Calculations on Sn2AsTeSe3 in C2 (on the lattice of Sn2SbTeSe3) with PBEsol yield an electronic DOS in a window of about ±0.4 eV centered on the Fermi energy of 0.340 states/eV per atom.
With MS1, we obtain for orthorhombic CoMnSi (+3% biaxial strain parallel to (001)) an electronic DOS in a window of about ±0.4 eV centered on the Fermi energy of 0.363 states/eV per atom, a spin polarization P close to the Fermi level of -25.33 % and a largest local spin magnetic moment μ$_{spin}$ of 3.297 Bohr magnetons. In the lab, unstrained CoMnSi (Pnma) shows an ordered moment of 2.6 μB (for Mn, 4.2 K, neutron diffraction).
Calculations on AlZnFe$_2$ in No. 139 (AFM, alternating (110) planes) with HSE12 yield an electronic DOS in a window of about ±0.4 eV centered on the Fermi energy of 0.374 states/eV per atom, a spin polarization P close to the Fermi level of 32.91 % and a largest local spin magnetic moment μ$_{spin}$ of 3.229 Bohr magnetons.
Calculations on AlTiO3 in Pnma with PBEsol yield an electronic DOS in a window of about ±0.4 eV centered on the Fermi energy of 0.431 states/eV per atom, a spin polarization P close to the Fermi level of 97.03 % and a largest local spin magnetic moment μ$_{spin}$ of 0.906 Bohr magnetons.
Calculations on AuAg$_3$Ti$_3$ in No. 65 (-1.6% biaxial strain parallel to (010)) with PBEsol yield an electronic DOS in a window of about ±0.4 eV centered on the Fermi energy of 0.618 states/eV per atom, a spin polarization P close to the Fermi level of 8.28 %, a largest local spin magnetic moment μ$_{spin}$ of 0.510 Bohr magnetons, an energy relative to the unstrained structure of 4.625 meV/atom and an average in-plane stress (tensile positive) of -2.674 GPa.
With PBEsol, we obtain for Cr$_4$V$_3$ in No. 148 (uniaxial strain ∥ [0001]: +1%) an electronic DOS in a window of about ±0.4 eV centered on the Fermi energy of 0.856 states/eV per atom, an energy relative to the unstrained structure of 0.562 meV/atom and an axial stress under uniaxial loading (tensile positive) of 1.458 GPa.
With v2-sregTM, we obtain for iron monoaluminide in No. 62 an electronic DOS in a window of about ±0.4 eV centered on the Fermi energy of 0.649 states/eV per atom, a spin polarization P close to the Fermi level of -41.41 % and a largest local spin magnetic moment μ$_{spin}$ of 2.090 Bohr magnetons. Measurements on FeAl (Pm-3m) find an ordered moment of 0 μB (for Fe).
Calculations on Ru$_4$Co$_8$Nb$_3$Hf in No. 221 with PBEsol yield an electronic DOS in a window of about ±0.4 eV centered on the Fermi energy of 1.471 states/eV per atom, a spin polarization P close to the Fermi level of -48.22 % and a largest local spin magnetic moment μ$_{spin}$ of 1.261 Bohr magnetons.
With PBEsol, we obtain for HfZrMo6N8 in Fmmm an electronic DOS in a window of about ±0.4 eV centered on the Fermi energy of 0.568 states/eV per atom.
Calculations on Ni$_5$Cu$_5$Co$_2$ in No. 12 (at the lattice parameters of Co$_2$Pt$_5$Ni$_5$) with r²SCAN yield an electronic DOS in a window of about ±0.4 eV centered on the Fermi energy of 0.939 states/eV per atom, a spin polarization P close to the Fermi level of -63.04 % and a largest local spin magnetic moment μ$_{spin}$ of 2.133 Bohr magnetons.
Calculations on Bi$_{10}$NbTiLa$_6$ in No. 162 (+1% (0001) biaxial strain, out-of-plane dimension fixed) with PBEsol yield an electronic DOS in a window of about ±0.4 eV centered on the Fermi energy of 0.589 states/eV per atom and an average in-plane stress (tensile positive) of 1.338 GPa.
With rVV10, we obtain for Ga$_2$Ge$_3$S$_3$Te$_3$ in No. 160 an electronic DOS in a window of about ±0.4 eV centered on the Fermi energy of 0.287 states/eV per atom.
With BEEF-vdW, we obtain for GaCoGe in No. 62 (-2.25% (001) biaxial strain, out-of-plane dimension fixed) an electronic DOS in a window of about ±0.4 eV centered on the Fermi energy of 0.623 states/eV per atom, an energy relative to the unstrained structure of 11.19 meV/atom and an average in-plane stress (tensile positive) of -5.189 GPa.
Calculations on GaIrV$_3$Te$_8$ in No. 160 with PBEsol yield an electronic DOS in a window of about ±0.4 eV centered on the Fermi energy of 0.538 states/eV per atom, a spin polarization P close to the Fermi level of -23.34 % and a largest local spin magnetic moment μ$_{spin}$ of 0.516 Bohr magnetons.
Calculations on Mn3Fe3Co2Ni4 in P2/m with PBEsol yield an electronic DOS in a window of about ±0.4 eV centered on the Fermi energy of 0.861 states/eV per atom, a spin polarization P close to the Fermi level of -24.77 % and a largest local spin magnetic moment μ$_{spin}$ of 3.154 Bohr magnetons.
Calculations on SnCd$_2$La$_5$ in No. 140 (-3.6% biaxial strain parallel to (001)) with WC yield an electronic DOS in a window of about ±0.4 eV centered on the Fermi energy of 1.494 states/eV per atom.
Calculations on WMoNb$_2$S$_6$Se$_2$ in No. 1 with LDA yield an electronic DOS in a window of about ±0.4 eV centered on the Fermi energy of 0.490 states/eV per atom.
With SCAN+rVV10, we obtain for TiPt3Se6Te2 in P3m1 (on the lattice of HfPt3Se6Te2) an electronic DOS in a window of about ±0.4 eV centered on the Fermi energy of 0.279 states/eV per atom, a spin polarization P close to the Fermi level of 18.70 % and a largest local spin magnetic moment μ$_{spin}$ of 0.177 Bohr magnetons.
Calculations on Zr$_3$PO in No. 146 (R3 configuration, 62% heteroatomic pairs) with optPBE-vdW yield an electronic DOS in a window of about ±0.4 eV centered on the Fermi energy of 0.535 states/eV per atom.
Calculations on Ir$_3$CoLa$_2$B$_4$C$_2$ in No. 115 with PBEsol yield an electronic DOS in a window of about ±0.4 eV centered on the Fermi energy of 0.561 states/eV per atom and a ΔE relative to the C222 configuration of -2.478 meV/atom.
With r²SCAN, we obtain for BiAgPd$_3$Ni$_3$ in No. 38 (ISPIN = 1) an electronic DOS in a window of about ±0.4 eV centered on the Fermi energy of 1.151 states/eV per atom and a total energy minus that of the run with ferromagnetic starting moments of 28.87 meV per Ni atom.
With SOGGA11, we obtain for CuGeSiP3 in P1 (Cm order with 71% unlike pairs) an electronic DOS in a window of about ±0.4 eV centered on the Fermi energy of 0.137 states/eV per atom.
With optPBE-vdW, we obtain for Sn$_5$GaMn$_6$Zr in No. 187 an electronic DOS in a window of about ±0.4 eV centered on the Fermi energy of 0.643 states/eV per atom, a spin polarization P close to the Fermi level of -8.95 % and a largest local spin magnetic moment μ$_{spin}$ of 2.344 Bohr magnetons.
Calculations on SnMo$_2$WSe$_8$ in No. 156 with vdW-DF2 yield an electronic DOS in a window of about ±0.4 eV centered on the Fermi energy of 0.292 states/eV per atom.